β-MoSi2
functional: PBEsol
remark: doubtful: the gap is so narrow that the bands may be crossed or inverted
calculated band gap: 0.04 eV

AlB2-type HfB2 (P6/mmm), at 8 GPa
functional: PBEsol
calculated band gap: 0.00 eV
expt.: HfB2 (P6/mmm) at ambient pressure: band gap = 0 eV (a metal, no gap)

Mo2Hf2CN3 (P-6m2)
functional: PBE
calculated band gap: 0.00 eV

ordered Mg0.5Zn0.5O (P3m1), +2% biaxial strain in the (0001) plane
functional: HSE06@PBE
calculated band gap: 3.42 eV
expt.: Mg0.5Zn0.5O (alloy): band gap = 4.5 eV (film)

SiO2 (I4/mcm)
functional: PBE0
calculated band gap: 7.37 eV
expt.: SiO2 (phase not stated): band gap = 9.0 eV (300 K)

Hg6S5Se (P-3m1), on the lattice of Pb6S5Se
functional: PBEsol
calculated band gap: 0.00 eV

Ga8CuY2 (P4/mmm), -0.5% uniaxial strain along [100]
functional: PBE
calculated band gap: 0.00 eV

LiSbO2 (R-3m)
functional: HSE06@PBE
calculated band gap: 1.43 eV

Nb3Ta3CN5 (Cm), +1.6% biaxial strain in the (001) plane
functional: PBEsol
calculated band gap: 0.00 eV

GaB5N4P2 (Cm), at 2 GPa
functional: HSE06@PBE
calculated band gap: 1.54 eV

CoRu (P4/mmm)
functional: PBEsol
calculated band gap: 0.00 eV

SnPbO3 (P4mm)
functional: GW (G0W0@PBE)
calculated band gap: 2.57 eV
expt.: SnPbO3 (Fd-3m): band gap = 2.8 eV (powder, UV-vis diffuse reflectance)